DFT results

Crystal	Symmetry	Method	Result	experiment
orthorhombic PbPd3O4	Imma, No. 74	HSEsol	computed min. direct gap 1.09 eV; computed SOC-corrected band gap 1.00 eV; calculated density 9.31 g/cm3; energy relative to competing phases 23 meV/atom	-
monoclinic silicon(IV) oxide	C2/m, No. 12	HSE	computed min. direct gap 7.15 eV	SiO2 (P42/mnm): optical gap = 8.75 eV (single crystal, 290 K, optical absorption threshold)